Simulation summary

| Crystal | Symmetry | Case | experiment | Functional | Result |
|---|---|---|---|---|---|
| Sb₄O₂S₂TeSe | Cm, no. 8 | under uniaxial strain of -1% in the [010] direction | - | GW (G₀W₀@r2SCAN) | theoretical min. direct gap 1.222 eV |
| Ba₃OTe₂ | P-3m1, no. 164 | - | - | SCAN | theoretical min. direct gap 1.974 eV |
| tellurium disulfide | C2, no. 5 | shear strain of +4.5% between the [001] and [010] directions | - | M05-2X | theoretical min. direct gap 4.833 eV |
| zirconium orthosilicate | F-43m, no. 216 | - | - | PBEsol | theoretical min. direct gap 5.015 eV |
| Ti₃SeS₅ | R3, no. 146 | - | - | HSE06+D3(BJ) | theoretical min. direct gap 0.936 eV |
| CdHg₂ZnS₄ | R3m, no. 160 | - | - | r2SCAN+rVV10 | theoretical min. direct gap 0.620 eV |
| Ag₄TeSe | P4mm, no. 99 | - | - | HSE06 | theoretical min. direct gap 2.494 eV; hole effective mass (harmonic mean over directions) 0.469 m₀ |
| MgSn₂S₂Se | I4/mmm, no. 139 | fixed MgPb₂S₂Se cell | - | PBEsol | theoretical min. direct gap 0.466 eV |
| GaPS₂Se₂ | P1, no. 1 | fixed AlPS₂Se₂ cell | - | MN12-SX | theoretical min. direct gap 3.437 eV |
| Sn3S5Te | P31m | - | - | mTASK | theoretical min. direct gap 1.972 eV |
| AlN | Fm-3m | - | AlN (F-43m): smallest direct gap = 5.93 eV (film, spectroscopic ellipsometry) | HSE06 | theoretical min. direct gap 7.309 eV |
| LiZnSBr | P3m1, no. 156 | - | - | HSE06 | theoretical min. direct gap 3.596 eV |
| CaN₂Cl₂ | C2/m, no. 12 | under biaxial strain of +0.8% in the (001) plane | - | vdW-DF-cx | theoretical min. direct gap 5.412 eV |
| Zn₂In₃GaO₈ | R-3m, no. 166 | - | - | EV93 | theoretical min. direct gap 1.971 eV |
| Hf₂TiO₆ | P-3m1, no. 164 | - | - | HSE06+D3(BJ) | theoretical min. direct gap 3.992 eV |
| Ca4AsS2Cl | I4/mmm | - | - | r2SCAN | theoretical min. direct gap 1.755 eV |